{"compound": "NaLiMn4S8", "space_group": "F-43m", "method": "MACE-MPA-0 (machine-learned potential)", "bulk elastic modulus [GPa]": 56}
{"compound": "hexagonal indium telluride InTe", "space_group": "P-6m2", "experiment": "InTe (I4/mcm): bulk modulus 28.7 GPa (high-pressure diffraction)", "method": "revPBE+D3", "bulk elastic modulus [GPa]": 33}
{"compound": "cubic cesium lead fluoride Cs2PbF6", "space_group": "Fm-3m", "method": "DFT-PBE", "bulk elastic modulus [GPa]": 12}
{"compound": "trigonal Mo3Nb3C2N4", "space_group": "P-3m1", "method": "DFT-PBEsol", "bulk elastic modulus [GPa]": 337}
{"compound": "cubic Sn4Ge3C", "space_group": "P-43m", "method": "DFT (LDA)", "bulk elastic modulus [GPa]": 68}
{"compound": "Fe2NiCu", "space_group": "Cm", "method": "EAM (force field)", "bulk elastic modulus [GPa]": 135}
{"compound": "rutile FeF2", "space_group": "P42/mnm", "experiment": "bulk modulus 100 GPa (rutile, single crystal, 298 K, isothermal, high-pressure X-ray diffraction)", "method": "PET-OMat-S (machine-learned potential)", "bulk elastic modulus [GPa]": 93}
{"compound": "Ga2PAs", "space_group": "R3m", "method": "DFT (LDA)", "bulk elastic modulus [GPa]": 82}
{"compound": "orthorhombic intermetallic ZrTaAl4", "space_group": "Imma", "method": "MACE-MPA-0 (machine-learned potential)", "bulk elastic modulus [GPa]": 133}
{"compound": "rhombohedral SiGe9", "space_group": "R3m", "method": "MACE-MPA-0 (machine-learned potential)", "bulk elastic modulus [GPa]": 75}
{"compound": "hexagonal intermetallic BaAgBi", "space_group": "P63/mmc", "method": "DFT (r2SCAN)", "bulk elastic modulus [GPa]": 38}
{"compound": "CrMoCSi", "space_group": "R3m", "method": "SevenNet-l3i5 (machine-learned potential)", "bulk elastic modulus [GPa]": 195}